GGA-PBEsol gives the (101̄0) surface plane of CoAl intermetallic (P6₃/mmc, hexagonal) (9.3 Å thin film) (remark: doubtful: the cells may differ in a second way, such as a distortion that only some of them made, so their differences needn't come from the stated change) a net spin moment of 0.24 μB/atom.

DFT-LDA predicts that In₃AlN₄ (indium aluminum nitride) (P3m1, trigonal) has a computed maximum gap around the Fermi energy of 0.325 eV and a computed HOMO-LUMO energy gap ΔEHL of 0.325 eV.

Experimentally, Ti3Ag (P4/mmm) has a volume of 17.31 Å³/atom (diffraction). EAM (force field) predicts that Ti3Ag (P63/mmc) has an atomic volume of 18.0 Å3/atom.

HSE gives the (11-20) surface of MgIn2TiN4 (P-6m2) (8.8 Å film) a computed minimum vertical band gap of 1.265 eV.

GGA-PBEsol predicts that the (110) surface of Ba2LiOsO6 (Fm-3m) (8.6 Å film) has a mean nearest-neighbour distance of 2.054 Å, a film thickness (nucleus to nucleus) of 8.183 Å and a smallest interatomic separation of 1.796 Å.

SCAN gives YAl3PN3 (Cm) an electron band mass of 0.36 mₑ.

r²SCAN predicts that the (001) surface plane of TiW intermetallic (P2₁/m, monoclinic) (20.5 Å thin film) has a work function Φ of 3.42 eV.

WC predicts that RuCu₂Al₆ intermetallic (Cmmm, orthorhombic) has a DOS within ~0.4 eV of EF of 0.441 states/eV per atom.

PBEsol+D3 predicts that selenium-site iodine in In₂SeS (R3m, rhombohedral) (1 out of 7) (remark: doubtful) has a net spin magnetic moment per cell of 0.006 μ_B and a highest spin moment of any atom of 0.001 μ_B.

DFT-LDA predicts that CrMnAs2 (Pmc21) has a highest spin moment of any atom of 2.211 μ_B.

PET-OMAD-S (machine-learned potential) gives Al₈P₆SbAs (R3m, rhombohedral) a Hill-averaged shear modulus GH of 36.49 GPa, an E_VRH of 94.32 GPa, an elastic modulus C11 of 130.1 GPa, an elastic modulus C12 of 53.17 GPa, an elastic modulus C13 of 42.35 GPa and an elastic modulus C33 of 146.2 GPa.

PET-OMAD-S (machine-learned potential) predicts that Al4As3N (Pm-3m) has an atomic volume of 15.9 Å3/atom.